We ran GGA-PBEsol on orthorhombic V5Si [Cmmm] and found that its average volume per atom is 12.8 Å3/atom.
We ran GGA-PBEsol on tetragonal MnCoNi2 [I4/mmm] and found that its electronic density of states near the Fermi level (within about 0.2 eV) is 1.373 states/eV per atom, its Fermi-surface average of vF is 1.983 10⁵ m/s, its spin polarisation near the Fermi level is 30.38 %, its isotropic shear modulus μ (Hill approximation) is 106.2 GPa, its polycrystalline Young's modulus (Hill) is 270.6 GPa and its elastic stiffness constant C11 is 255.8 GPa.
When a neutral platinum vacancy (next to 4 Mg and 5 Sc) in orthorhombic MgSc3Pt2 [Pmc2_1] (24-atom cell, μi = μi(pure element)) is calculated with r²SCAN, the E_form is 3.36 eV.
When a neutral palladium vacancy (next to 9 Pd and 3 Rh) in rhombohedral RhPd4 [R-3m] (periodic cell with 35 atoms) is calculated with r²SCAN, the avg. 1NN radial relaxation around the defect (+ outward, − inward) is -0.053 Å and the maximum atomic displacement in the host lattice is 0.075 Å.
We ran HSE on substitutional sodium on the calcium site in a sheet of CaTlBr3 (1 out of 6) and found that its lattice parameter a is 4.311 Å, its length of lattice vector b is 11.94 Å, its out-of-plane distance between the outermost atoms is 4.446 Å, its average of the 6 shortest interatomic distances from the doping site is 3.006 Å and its areal strain based on area per atom is -1.142 %.
We ran GGA-PBEsol on a neutral Ge-on-P antisite in AuGeP2 [I-42d] (32-atom cell, from the pure elements) and found that its E_form is 0.18 eV.
We ran optB88-vdW on Cd3SnS4 [P4/mmm] and found that its electronic density of states near the Fermi level (within about 0.4 eV) is 0.126 states/eV per atom.
When Be4SeO7 [R3] is calculated with MS2, the calculated band gap Eg is 3.69 eV.
When tetragonal spinel MnV2O4 [I4_1/amd] is calculated with r2SCAN+rVV10 (remark: not the ground state), the spin polarisation near the Fermi level is 98.95 % and the maximum site-projected spin moment is 4.137 μB. Measurements on MnV2O4 (Fd-3m) find an ordered moment of 4.2 μB (for Mn, roughly, at 5 K, by neutron diffraction, on a powder).
We ran GGA-PBEsol on the (11-20) surface of V3CoNi2Si3 [P3m1] (3.7 Å film) and found that its E_vac − EF is 4.60 eV.
We ran N12 on a (100)-oriented surface of orthorhombic Sc3Se2S [Immm] (film 9.4 angstroms in thickness) and found that its E_vac − EF is 2.83 eV.
We ran r2SCAN+D4 on tetragonal SrCaMg4Ag8 [P4/mmm] and found that its electronic density of states near the Fermi level (within about 0.4 eV) is 0.349 states/eV per atom.